First-principles data

| Crystal | Space group | System | experiment | Method | Remark | Theoretical direct gap E_g,dir [eV] |
|---|---|---|---|---|---|---|
| ferroelectric orthorhombic HfO₂ | - | - | HfO2 (phase not stated): smallest direct gap 5.9 eV | HSE06@PBE | - | 6.476 |
| O₆Se₂TiZr₃ | Pm, No. 6 | - | - | hybrid DFT (HSE06) | - | 2.123 |
| CuOScTe | Pmm2, No. 25 | - | - | PBE0 | doubtful: the step to a band edge, which was taken from another method's bands, may not hold here | 1.072 |
| ThGeO4 | I41/a | +1.5% biaxial strain in the (001) plane | - | HSE03 | - | 5.637 |
| BrNZr | - | 2D sheet, -2% biaxial strain in its plane | - | hybrid DFT (HSE06) | - | 3.331 |
| O₂Sn | P3₁21, No. 152 | - | O2Sn (P42/mnm): band gap 3.6 eV (300 K, optical) | DFT (PBE) | - | 1.588 |
| AlIn₃P₄ | R3m, No. 160 | - | AlIn3P4 (alloy, P63mc): band gap 2.05 eV (nanostructure, 300 K, cathodoluminescence) | DFT (PBEsol) | - | 0.990 |
| YSi2TaO8 | I-4m2 | +2% uniaxial strain along [100] | - | HSE06@PBE | - | 5.448 |
| AlAsIn₂P₂ | Imm2, No. 44 | -3% uniaxial strain along [010] | - | HSE06@PBE | - | 1.716 |
| MgGeO2 | Amm2 | at 15 GPa | - | HSE06@PBE | - | 1.959 |
| AlInO₃ | R3c, No. 161 | - | - | hybrid DFT (HSE06) | - | 4.134 |
| BaCaHf2O6 | P4/mmm | on the lattice of BaCaTi2O6 | - | DFT (PBEsol) | - | 3.665 |
| Al₈AsP₇ | R3, No. 146 | - | - | optB88-vdW | - | 0.949 |
| Li₂NaO₃ | Amm2, No. 38 | - | - | r2SCAN+D4 | - | 3.224 |
| Al₆As₃PSb₂ | P3m1, No. 156 | - | - | optB88-vdW | - | 0.409 |
| LuO₇Si₂Y | C2/m, No. 12 | -1.5% biaxial strain in the (100) plane, other dimensions held | - | AM05 | - | 5.007 |
| S₃SeSn₂ | P3m1, No. 156 | -1.2% biaxial strain in the (0001) plane | - | PBEsol+D3 | - | 0.998 |
| Mg6ZnO7 | R-3m | - | - | DFT (PBE) | - | 3.330 |
| LuO₃Y | P-3m1, No. 164 | +1% biaxial strain in the (0001) plane | - | DFT (PBEsol) | - | 4.339 |
| Al2SeS | P-6m2 | +0.75% biaxial strain in the (0001) plane | - | DFT (LDA) | - | 2.006 |
| AlAsGa₂P₂ | P3m1, No. 156 | at 2 GPa | - | AM05 | - | 1.628 |
| Ag₆Cl₈Zn | Fm-3m, No. 225 | - | - | HSE06@PBE | - | 2.620 |
| Na₂O₄SiZn | Pc, No. 7 | +2.4% biaxial strain in the (001) plane | - | HSE06@PBE | - | 5.151 |
| GaInTe₂ | I222, No. 23 | -1% uniaxial strain along [100] | - | HSE06@PBE | doubtful: the step to a band edge, which was taken from another method's bands, may not hold here | 0.449 |